First-principles data

DFT-r2SCAN predicts that Al₅CuIrSr (Imm2, no. 44) has an Ir 5d orbital occupancy per atom of 8.3, a mean energy of the filled iridium 5d states measured from the Fermi level of -3.27 eV, a Cu 3d orbital occupancy per atom of 9.7, a mean energy of the filled copper 3d states measured from the Fermi level of -3.97 eV, an Al 3p orbital occupancy per atom of 2.3 and a mean energy of the filled aluminum 3p states measured from the Fermi level of -3.39 eV.
DFT-r2SCAN predicts that ClNa₃O₄W (P4/nmm, no. 129) has a K_0 of 40 GPa.
r²SCAN+rVV10 predicts that rock-salt lead polonide has an average volume per atom of 36.2 Å³ per atom. As measured, it has a volume of 35.77 Å³/atom (diffraction).
r²SCAN shifted to the HSE06 gap gives Ca₂LiN₄Re (P2₁/m, no. 11) an energy at which direct absorption first reaches 1 per micrometre of 3.52 eV, a calculated absorption onset energy minus bandgap of 0.79 eV, an energy at which direct absorption first reaches 10 per micrometre of 3.82 eV, a direct-transition absorption coefficient α(589 nm) of 0.00 per μm and an ideal PCE at 0.5 μm absorber thickness (direct transitions only) of 1.4 %.